Simulation summary

At the DFT-PBEsol level, antifluorite K$_2$Te (under 1.5 GPa) shows a unit-cell parameter a of 7.851 Å, a ρ of 2.824 g/cm³, a mean distance to the closest neighbouring atom of 3.400 Å, a smallest first-neighbour distance of tellurium of 3.400 Å, a maximum first-shell Te–neighbour separation r$_{max}$ of 3.400 Å and a ΔV/V of -8.220 %. As measured, K2Te (fluorite, Fm-3m) at ambient pressure has a = 8.15 Å (X-ray diffraction) and a density of 2.51 g/cm³ (X-ray).

At the DFT-r2SCAN level, SiGe (space group Imm2) shows a unit-cell parameter a of 3.919 Å, a unit-cell edge length b of 6.778 Å, a lattice parameter c of 6.786 Å, a ρ of 3.711 g/cm³ and a mean distance to the closest neighbouring atom of 2.379 Å.

At the DFT-r2SCAN level, niningerite (MgS) shows a unit-cell parameter a of 5.193 Å, a ρ of 2.674 g/cm³, a mean distance to the closest neighbouring atom of 2.596 Å and a mean separation ⟨d⟩ between magnesium and its 6 closest neighbors of 2.596 Å. In the lab, it shows a = 5.2 Å (cubic, 298 K) and a density of 2.68 g/cm³ (pycnometry).

According to DFT-PBEsol, TiSi$_2$C$_3$ (space group I$\bar{4}$m2) ((001) in-plane biaxial strain of +3%) has a unit-cell parameter a of 3.238 Å, a lattice parameter c of 13.22 Å, a ρ of 3.357 g/cm³, a mean distance to the closest neighbouring atom of 1.936 Å, a smallest first-neighbour distance of silicon of 1.913 Å and a maximum first-shell Si–neighbour separation r$_{max}$ of 1.939 Å.

According to DFT-PBEsol, YAlN2 (space group P3m1) (-1% biaxial strain in the (0001) plane) has a unit-cell parameter a of 3.425 Å, a lattice parameter c of 5.497 Å, a ρ of 4.279 g/cm³, a mean distance to the closest neighbouring atom of 1.974 Å, a smallest first-neighbour distance of yttrium of 2.136 Å and a maximum first-shell Y–neighbour separation r$_{max}$ of 2.327 Å.

According to DFT-PBEsol, rock-salt CaS (space group Fm-3m) (-0.8% biaxial strain in the (111) plane) has a unit-cell parameter a of 5.613 Å, a ρ of 2.710 g/cm³, a mean distance to the closest neighbouring atom of 2.806 Å, a smallest first-neighbour distance of sulfur of 2.806 Å, a maximum first-shell S–neighbour separation r$_{max}$ of 2.806 Å and a strain along the (111) plane normal of 0.584 %. In experiments on unstrained CaS (oldhamite, Fm-3m), the density is 2.602 g/cm³ (X-ray). In experiments on unstrained CaS (rock salt, Fm-3m), a = 5.689 Å (298 K, X-ray diffraction).

At the DFT-PBEsol level, NbSiAs (space group P4/nmm) (under 4 GPa) shows a unit-cell parameter a of 3.448 Å, a lattice parameter c of 7.820 Å, a ρ of 7.000 g/cm³, a mean distance to the closest neighbouring atom of 2.576 Å, a smallest first-neighbour distance of niobium of 2.635 Å and a maximum first-shell Nb–neighbour separation r$_{max}$ of 2.783 Å. When NbSiAs (P4/nmm) at ambient pressure is measured, a = 3.491, c = 7.899 Å (diffraction).

At the DFT-PBEsol level, In (space group I4/mmm) ((110) in-plane biaxial strain of +1.5%) shows a unit-cell parameter a of 3.345 Å, a lattice parameter c of 4.558 Å, a ρ of 7.486 g/cm³, a mean distance to the closest neighbouring atom of 3.242 Å, a smallest first-neighbour distance of indium of 3.242 Å and a maximum first-shell In–neighbour separation r$_{max}$ of 3.345 Å. Measurements on unstrained In (distorted ccp, I4/mmm) find a density of 7.31 g/cm³. Measurements on unstrained In (tetragonal, I4/mmm) find a = 3.25, c = 4.95 Å.

According to DFT-PBEsol, C15 ScNi$_2$ has a unit-cell parameter a of 6.813 Å, a ρ of 6.820 g/cm³ and a mean distance to the closest neighbouring atom of 2.547 Å. In experiments on ScNi2 (Fd-3m), a = 6.926 Å (C15 Cu2Mg type).

According to DFT-PBEsol, body-centered cubic Rb has a unit-cell parameter a of 5.565 Å, a ρ of 1.647 g/cm³, a mean distance to the closest neighbouring atom of 4.820 Å, a smallest first-neighbour distance of rubidium of 4.820 Å and a maximum first-shell Rb–neighbour separation r$_{max}$ of 4.820 Å. Measurements on it find a = 5.705 Å (bcc, 293 K) and a density of 1.532 g/cm³ (body-centered cubic).

At the DFT-PBEsol level, LaRu$_2$Si$_2$ (space group I4/mmm) shows a unit-cell parameter a of 4.197 Å, a lattice parameter c of 9.857 Å, a ρ of 7.596 g/cm³ and a mean distance to the closest neighbouring atom of 2.545 Å. In experiments on it, a = 4.22, c = 9.951 Å (diffraction).

According to DFT-PBEsol, Ca$_2$ZnN$_2$ (space group I4/mmm) (under 16 GPa) has a unit-cell parameter a of 3.367 Å, a lattice parameter c of 12.01 Å, a ρ of 4.233 g/cm³, a mean distance to the closest neighbouring atom of 1.986 Å, a smallest first-neighbour distance of calcium of 2.295 Å and a maximum first-shell Ca–neighbour separation r$_{max}$ of 2.385 Å. As measured, Ca2ZnN2 (I4/mmm) at ambient pressure has a = 3.583, c = 12.658 Å (powder X-ray diffraction).

At the DFT-r2SCAN level, cubic perovskite CsHgF3 (space group Pm-3m) shows a unit-cell parameter a of 4.597 Å, a ρ of 6.675 g/cm³, a mean distance to the closest neighbouring atom of 2.489 Å, a smallest first-neighbour distance of fluorine of 2.299 Å and a maximum first-shell F–neighbour separation r$_{max}$ of 2.299 Å. When CsHgF3 (Pm-3m) is measured, a = 4.57 Å (diffraction).

At the DFT-PBEsol level, AlB$_2$N$_3$ (space group I$\bar{4}$m2) shows a unit-cell parameter a of 2.707 Å, a lattice parameter c of 11.92 Å, a ρ of 3.446 g/cm³ and a mean distance to the closest neighbouring atom of 1.645 Å.

According to PBE+D3(BJ), GeSiC$_2$ (space group P$\bar{6}$m2) (uniaxial strain ∥ [1$\bar{1}$00]: -2%) has a unit-cell parameter a of 3.120 Å, a lattice parameter c of 6.661 Å, a ρ of 3.639 g/cm³, a mean distance to the closest neighbouring atom of 1.807 Å, a smallest first-neighbour distance of germanium of 1.808 Å and a maximum first-shell Ge–neighbour separation r$_{max}$ of 1.817 Å.

According to DFT-PBEsol, InAl$_2$PAs$_2$ (space group P3m1) has a unit-cell parameter a of 4.058 Å, a lattice parameter c of 9.969 Å, a ρ of 4.084 g/cm³, a mean distance to the closest neighbouring atom of 2.445 Å, a smallest first-neighbour distance of phosphorus of 2.375 Å and a maximum first-shell P–neighbour separation r$_{max}$ of 2.445 Å.